Simulation summary

NiAs-type ScTe (P63/mmc) by r2SCAN meta-GGA → density of states within about 0.2 eV of the Fermi energy 0.774 states/eV per atom
ε-Ag3Sn (Pmmn), +1.5% uniaxial strain along [010], other dimensions held by rev-vdW-DF2 → density of states within about 0.2 eV of the Fermi energy 0.268 states/eV per atom
ZrSnTe4 (P2/m) by LDA (VWN) (remark: doubtful) → density of states within about 0.2 eV of the Fermi energy 0.445 states/eV per atom
gamma-iron disilicide, +0.5% (111) biaxial strain by DFT (PBEsol) → density of states within about 0.2 eV of the Fermi energy 0.875 states/eV per atom, avg. Fermi velocity vF 4.051 10⁵ m/s, ΔE vs. the undeformed cell 0.378 meV per atom, average in-plane normal stress (+ tensile, − compressive) 1.006 GPa
TaMoZn4 (F-43m) by revTPSS → density of states within about 0.2 eV of the Fermi energy 0.416 states/eV per atom
monoclinic VHfSe₂Te₂ (P2/m), using the HfZrSe₂Te₂ cell parameters by HSE06+D3(BJ) → density of states within about 0.2 eV of the Fermi energy 0.258 states/eV per atom, spin polarization near the Fermi level 32.60 %, maximum local spin moment 1.899 Bohr magnetons
tetragonal IrZr₂ (I4/mcm), +4.5% [100]/[001] shear strain by r2SCAN+SOC → density of states within about 0.2 eV of the Fermi energy 1.029 states/eV per atom, ΔE vs. the undeformed cell 5.435 meV per atom, tangential stress 1.839 GPa
monoclinic Co₃FeCa₂Si₂P₂ (C2), ε_biax = +2.4% in the (001) plane, all other strains zero by LAK → density of states within about 0.2 eV of the Fermi energy 0.381 states/eV per atom
Ru2IrSi3 (P4/mmm) by rev-vdW-DF2 → density of states within about 0.2 eV of the Fermi energy 0.544 states/eV per atom
monoclinic Ag₆Si (C2/m) by r2SCAN meta-GGA → density of states within about 0.2 eV of the Fermi energy 0.242 states/eV per atom
trigonal ordered Ba₀.₅Ca₀.₅Si₂ (P3̄m1) by WC → density of states within about 0.2 eV of the Fermi energy 0.252 states/eV per atom
tetragonal Fe₂Pt₅Pd (I4/mmm) by DFT (PBEsol) (remark: not the ground state) → density of states within about 0.2 eV of the Fermi energy 1.141 states/eV per atom, spin polarization near the Fermi level -41.83 %, modulus of rigidity (Hill average) 90.80 GPa, E_VRH 242.5 GPa, C11 398.2 GPa, C12 147.1 GPa
cubic InAu₄Sr (F4̄3m) by DFT (PBEsol) → density of states within about 0.2 eV of the Fermi energy 0.575 states/eV per atom, modulus of rigidity (Hill average) 21.30 GPa, E_VRH 59.64 GPa, C11 118.3 GPa, C12 90.07 GPa, C44 28.09 GPa
TiMoCN (P-3m1) by optB88-vdW → density of states within about 0.2 eV of the Fermi energy 0.592 states/eV per atom
orthorhombic La₅Si (Cmmm) by TM → density of states within about 0.2 eV of the Fermi energy 1.312 states/eV per atom
hexagonal GaMn₂C (P6₃/mmc), using the Mo₂GaC cell parameters by DFT (PBEsol) → density of states within about 0.2 eV of the Fermi energy 0.557 states/eV per atom, spin polarization near the Fermi level -40.16 %, maximum local spin moment 2.264 Bohr magnetons [experimental value: GaMn2C (P63/mmc): ordered moment = 1.51 μB (film, 150 nm, for Mn, 300 K, neutron diffraction)]
Mg3Sc3Zn2Al (P-62m), on the lattice of Mg3Y3Zn2Al by SCAN → density of states within about 0.2 eV of the Fermi energy 0.616 states/eV per atom
trigonal Zn₂PdY₃ (P3̄m1) by r2SCAN meta-GGA → density of states within about 0.2 eV of the Fermi energy 0.513 states/eV per atom, direction-averaged ωp 4.018 eV, basal-plane Drude plasma energy ħω_p 4.112 eV, free-carrier plasma energy in the c direction 3.825 eV, direction-averaged ρλ 16.37 10⁻¹⁶ Ω m², product of resistivity and electron mean free path in the ab plane 15.76 10⁻¹⁶ Ω m²
TaWSe3Te (P3m1) by HSE06+D3(BJ) → density of states within about 0.2 eV of the Fermi energy 0.431 states/eV per atom
tetragonal Pd₂PtSc (P4/mmm), P = 10 GPa by r2SCAN+SOC → density of states within about 0.2 eV of the Fermi energy 0.647 states/eV per atom, avg. Fermi velocity vF 3.924 10⁵ m/s
tetragonal MoSi₂ (molybdenum disilicide) (P4/mmm) by DFT-LDA → density of states within about 0.2 eV of the Fermi energy 0.628 states/eV per atom, avg. Fermi velocity vF 3.393 10⁵ m/s
trigonal Cd₂Pd₂MgBa (P3̄m1) by rSCAN → density of states within about 0.2 eV of the Fermi energy 0.423 states/eV per atom
L12 Ir₃Hf by DFT-LDA → density of states within about 0.2 eV of the Fermi energy 0.672 states/eV per atom, avg. Fermi velocity vF 5.237 10⁵ m/s
orthorhombic AuY (Cmcm) by r2SCAN meta-GGA → density of states within about 0.2 eV of the Fermi energy 0.710 states/eV per atom, avg. Fermi velocity vF 3.750 10⁵ m/s
tetragonal AlCuNi₂ (P4/mmm) by r2SCAN-L → density of states within about 0.2 eV of the Fermi energy 0.273 states/eV per atom
cubic Al₃W (Pm3̄m), using the TiAl₃ cell parameters by HISS+SOC (remark: doubtful: the k-mesh, or the interpolation on it, may be too coarse) → density of states within about 0.2 eV of the Fermi energy 0.683 states/eV per atom, avg. Fermi velocity vF 3.900 10⁵ m/s
orthorhombic Cu₂GeTe₃ (copper germanium telluride) (Imm2) by WC → density of states within about 0.2 eV of the Fermi energy 0.193 states/eV per atom
Be (P63/mmc) by HSE06 hybrid DFT → density of states within about 0.2 eV of the Fermi energy 0.053 states/eV per atom
Zr3TiBi2As2 (P3m1), on the lattice of Zr3TiBi2P2 by DFT-LDA → density of states within about 0.2 eV of the Fermi energy 0.266 states/eV per atom
tetragonal RhSrGe₃ (I4mm), P = 10 GPa by r2SCAN+SOC → density of states within about 0.2 eV of the Fermi energy 0.311 states/eV per atom
rhombohedral ordered Sn₀.₅Ge₀.₃Si₀.₂ (R3m) by DFT (PBEsol) → density of states within about 0.2 eV of the Fermi energy 0.167 states/eV per atom
orthorhombic NiPtCoMn (Pmmm), +0.75% (001) biaxial strain by optB86b-vdW → density of states within about 0.2 eV of the Fermi energy 1.189 states/eV per atom, avg. Fermi velocity vF 2.563 10⁵ m/s, spin polarization near the Fermi level 27.74 %, maximum local spin moment 2.923 Bohr magnetons, ΔE vs. the undeformed cell 1.252 meV per atom, average in-plane normal stress (+ tensile, − compressive) 2.311 GPa